Computed values

Task: estimate the QSGW result for Bi2O2Se (I4/mmm) (on the r2SCAN structure).
Answer: computed energy band gap 1.4 eV

Q: What does r²SCANh give for stannite Cu2ZnSnSe4?
A: The computed minimum direct band gap is 0.56 eV.
As measured, Cu2ZnSnSe4 (I-4) has a band gap of 1.04 eV.

Task: estimate the r²SCAN+rVV10 result for AlB2-type ZrB2 (P6/mmm).
Answer: average volume per atom 10 Å3/atom
In experiments on ZrB2 (P6/mmm), the volume is 10.18 Å³/atom (diffraction).

Q: What does DFT-PBE give for orthorhombic LaGaO3?
A: The E_form is -2.6 eV per atom.

Q: What does PBE0 give for spinel FeCr2O4 (remark: in its own antiferromagnetic order)?
A: The total magnetic moment per atom is 0.0 μ_B/atom.
In the lab, it shows a saturation moment per atom of 0.12 μB (spinel, 4.2 K, at 10 kOe).

Q: What does DFT-HSE06 give for Cs3Bi2Br9 (P-3m1)?
A: The computed energy band gap is 3.3 eV.
In the lab, it shows an optical gap of 2.62 eV (powder, absorption edge).

Q: What does DFT-r2SCAN give for BeAl2O4 (Pnma, #62)?
A: The average volume per atom is 8 Å3/atom.
Measurements on BeAl2O4 (Pnma) find a volume of 8.14 Å³/atom (diffraction).

Task: estimate the DFT-PBE result for shandite Co3Sn2S2.
Answer: spin moment per Co atom 0.36 Bohr magnetons
In experiments on it, the ordered moment is 0.269 μB (rhombohedral shandite-type kagome, for Co, 2 K, neutron powder diffraction).

Q: What does vdW-DF-cx give for Hf2SnC MAX phase (P63/mmc, #194)?
A: The E_form is -0.8 eV per atom.

Task: estimate the DFT-r2SCAN result for CdCl2-type NiCl2.
Answer: spin moment per Ni atom 1.60 Bohr magnetons
Measurements on it find an ordered moment of 2.11 μB (for Ni).

Q: What does DFT-HSE06 give for pyrite-type PtAs2?
A: The E_form is -0.7 eV per atom.
Experiment gives it a formation enthalpy of -176 kJ/mol (give or take 0.051, at 298 K, from decomposition pressures by torsion effusion).

Q: What does r²SCAN with independent particles and HSE06's gap, at 589 nm give for orthorhombic perovskite NdScO3 (geometry optimized with r2SCAN)?
A: The RI is 2.07 and the Δn is 0.0508.
When NdScO3 (Pnma) is measured, the refractive index is 2.15 (film, ellipsometry at 400 nm).